First-principles data

r2SCAN predicts that ScOs2O6 (C2/m) (remark: the magnetic order is undecided) has a largest atomic moment of 0.75 μB, a magnetisation of 0.00 T and a lead of parallel spins over the best other order of -3 meV per magnetic atom.
r2SCAN gives Eu2Hf2O7 (P-4m2) (remark: the magnetic order is undecided) a largest atomic moment of 5.94 μB, a magnetisation of 0.93 T and a lead of parallel spins over the best other order of 0.0 meV per magnetic atom.
r2SCAN+rVV10 gives KTl2AsCl6 (C2/m) a theoretical band gap of 2.77 eV.
r2SCAN gives LiAu3Bi3 (P6_3/m) a density of 11.88 g/cm³, an energy above competing phases of 105 meV/atom, a cohesive energy of 2.77 eV/atom and a states at Fermi level of 0.26 per eV per atom.
HSE06 predicts that RbPbSb (Imm2) has a theoretical band gap of 0.67 eV.
r2SCAN predicts that FeS (P42/mnm) has a formation energy of -0.51 eV per atom. Experimentally, FeS (α, P-62c) has a formation enthalpy of -95.06 kJ/mol (298.15 K).
HSEsol predicts that La2BrCl2 (C2/m) has a theoretical band gap of 0.75 eV.
r2SCAN+D4 predicts that HgAu2O4 (I4_1/a) has a volume of 13.1 Å³ per atom.
PBE predicts that Y2AlSi2 (Immm) has a volume of 20.4 Å³ per atom. In experiments on it, the volume is 20.17 Å³/atom (diffraction).
HSEsol predicts that SrIF (R-3m) has a theoretical least direct gap of 4.11 eV, a theoretical band gap with spin-orbit coupling of 3.74 eV, a density of 4.41 g/cm³ and an energy above competing phases of 132 meV/atom.
r2SCAN+rVV10 gives Cs2AgCuCl5 (P4/mmm) a formation energy of -1.49 eV per atom.
PBE predicts that Cs2NaGdCl6 double perovskite has a volume of 32.9 Å³ per atom.